When Ge1 Pd1 Pt1 Si1 [No. 26] (1 + 1 superlattice) is calculated with DFT (r2SCAN), the density is 10.66 g/cm³, the mean distance to the nearest neighbour is 2.439 Å, the lattice constant a is 3.599 Å, the lattice constant b is 6.126 Å, the lattice constant c is 5.685 Å and the mean distance from Pd to its 6 nearest neighbours is 2.554 Å.
When Mo2 S1 Se2 Te1 [No. 160] (1 + 1 superlattice) is calculated with PBE+D3(BJ), the density is 7.019 g/cm³, the mean distance to the nearest neighbour is 2.522 Å, the lattice constant a is 3.302 Å, the lattice constant c is 38.30 Å, the mean distance from S to its 3 nearest neighbours is 2.426 Å and the mean distance from Te to its 3 nearest neighbours is 2.697 Å.
We ran DFT-PBE on Cd2 Mg1 Se1 Te3 Zn1 [No. 25] (2 + 2 superlattice) and found that its density is 4.995 g/cm³, its mean distance to the nearest neighbour is 2.684 Å, its lattice constant a is 4.506 Å, its lattice constant b is 18.03 Å, its lattice constant c is 6.354 Å and its mean distance from Zn to its 4 nearest neighbours is 2.655 Å.
We ran DFT-PBE on indium aluminum gallium antimonide (In2AlGaSb4) [No. 160] (1 + 1 superlattice) and found that its density is 5.075 g/cm³, its mean distance to the nearest neighbour is 2.741 Å, its lattice constant a is 4.549 Å, its lattice constant c is 44.55 Å, its mean distance from Ga to its 4 nearest neighbours is 2.739 Å and its mean distance from Al to its 4 nearest neighbours is 2.738 Å.
We ran DFT-PBE on indium aluminum gallium nitride (InAlGaN3) [No. 25] (1 + 1 superlattice) and found that its density is 5.557 g/cm³, its mean distance to the nearest neighbour is 1.964 Å, its lattice constant a is 3.279 Å, its lattice constant b is 9.899 Å, its lattice constant c is 4.668 Å and its mean distance from Ga to its 4 nearest neighbours is 1.978 Å.
We ran DFT-PBEsol on intermetallic Ag2InSn [No. 13] (4 + 4 superlattice) and found that its density is 9.065 g/cm³, its mean distance to the nearest neighbour is 2.909 Å, its lattice constant a is 4.860 Å, its lattice constant b is 13.02 Å, its lattice constant c is 5.633 Å and its β of the conventional cell is 112.6 °.
We ran DFT (r2SCAN) on Al1 As1 Ga3 P2 Sb1 [No. 8] (3 + 3 superlattice) and found that its density is 4.478 g/cm³, its mean distance to the nearest neighbour is 2.416 Å, its lattice constant a is 40.19 Å, its lattice constant b is 4.010 Å, its lattice constant c is 6.931 Å and its β of the conventional cell is 99.77 °.
We ran DFT-PBE on In3NPSb [P3m1] and found that its density is 5.534 g/cm³, its mean distance to the nearest neighbour is 2.429 Å, its lattice constant a is 4.103 Å, its lattice constant c is 10.52 Å and its mean distance from Sb to its 4 nearest neighbours is 2.808 Å.
We ran DFT-PBEsol on PdPtTe2Se2 [P3m1] (2 + 2 superlattice) and found that its density is 9.138 g/cm³, its mean distance to the nearest neighbour is 2.598 Å, its lattice constant a is 3.909 Å, its lattice constant c is 19.62 Å, its mean distance from Pd to its 6 nearest neighbours is 2.611 Å and its mean distance from Pt to its 6 nearest neighbours is 2.611 Å.
When indium gallium aluminum phosphide (InGaAl2P4) [No. 6] (2 + 2 superlattice) is calculated with DFT (LDA), the density is 3.565 g/cm³, the mean distance to the nearest neighbour is 2.366 Å, the lattice constant a is 6.742 Å, the lattice constant b is 3.897 Å, the lattice constant c is 12.85 Å and the β of the conventional cell is 90.08 °.
We ran DFT-PBE on Sr2CuO2Te [P4/mmm] and found that its density is 5.492 g/cm³, its mean distance to the nearest neighbour is 2.462 Å, its lattice constant a is 4.033 Å, its lattice constant c is 7.408 Å and its mean distance from Sr to its 4 nearest neighbours is 2.602 Å.
When Ge1 Mg1 N4 Si1 Sn1 [No. 8] (1 + 1 superlattice) is calculated with DFT (r2SCAN), the density is 4.921 g/cm³, the mean distance to the nearest neighbour is 1.846 Å, the lattice constant a is 8.780 Å, the lattice constant b is 5.490 Å, the lattice constant c is 5.017 Å and the β of the conventional cell is 123.2 °.
We ran DFT-PBEsol on indium aluminum gallium phosphide (In2AlGaP4) [No. 115] (2 + 2 superlattice) and found that its density is 4.125 g/cm³, its mean distance to the nearest neighbour is 2.417 Å, its lattice constant a is 3.998 Å, its lattice constant c is 22.68 Å, its mean distance from Ga to its 4 nearest neighbours is 2.384 Å and its mean distance from Al to its 4 nearest neighbours is 2.381 Å.
When Br1 Cs2 I1 [No. 51] (2 + 2 superlattice) is calculated with DFT-PBEsol, the density is 4.642 g/cm³, the mean distance to the nearest neighbour is 3.707 Å, the lattice constant a is 6.247 Å, the lattice constant b is 4.388 Å, the lattice constant c is 12.34 Å and the mean distance from I to its 8 nearest neighbours is 3.854 Å.
When iron boride (FeB) [No. 63] is calculated with DFT-PBE, the density is 6.916 g/cm³, the mean distance to the nearest neighbour is 1.971 Å, the lattice constant a is 2.890 Å, the lattice constant b is 7.516 Å, the lattice constant c is 2.947 Å and the mean distance from Fe to its 7 nearest neighbours is 2.144 Å. In experiments on it, a = 2.951, b = 7.564, c = 2.953 Å (powder, X-ray diffraction, on the paper's own axes). In experiments on FeB (Pnma), the density is 6.75 g/cm³.
We ran DFT (r2SCAN) on magnesium copper tin antimonide (Mg2Cu2SnSb) [No. 31] (2 + 2 superlattice) and found that its density is 5.882 g/cm³, its mean distance to the nearest neighbour is 2.659 Å, its lattice constant a is 4.347 Å, its lattice constant b is 8.756 Å, its lattice constant c is 6.174 Å and its mean distance from Sn to its 4 nearest neighbours is 2.681 Å.